First-principles data

When MgCdSn2O6 in R3 is calculated with DFT (PBE), the theoretical density is 6.205 g cm⁻³, the mean NN distance is 2.094 angstrom, the a-axis lattice constant is 5.455 angstrom, the cell length c is 14.65 angstrom and the mean distance d_avg of the 6 nearest atoms from the Mg site is 2.169 angstrom. As measured, MgO (Fm-3m) has a density of 3583 kg/m³ (periclase) and a = 4.212 Å (rocksalt, quoted experiment). We ran DFT-LDA on MgO in Fm-3m and found that its theoretical density is 3.713 g cm⁻³, its mean NN distance is 2.081 angstrom, its a-axis lattice constant is 4.162 angstrom and its closest interatomic contact involving magnesium is 2.081 angstrom. We ran DFT (PBEsol) on Na₂Mn₂AsBi in P4mm and found that its theoretical density is 5.498 g cm⁻³, its mean NN distance is 2.771 angstrom, its a-axis lattice constant is 4.246 angstrom, its cell length c is 7.368 angstrom and its mean distance d_avg of the 4 nearest atoms from the Bi site is 2.771 angstrom. Experimentally, unstrained WO3 (P21/c) has a density of 7.16 g/cm³ (crystalline, approximate). When cubic WO₃ (+1.6% uniaxial deformation along [001]) is calculated with DFT-LDA, the theoretical density is 6.996 g cm⁻³, the mean NN distance is 1.899 angstrom, the shortest W–neighbor distance in the first coordination shell is 1.891 angstrom, the longest W bond length in the first coordination shell is 1.923 angstrom and the average strain perpendicular to the loading direction is -0.104 %.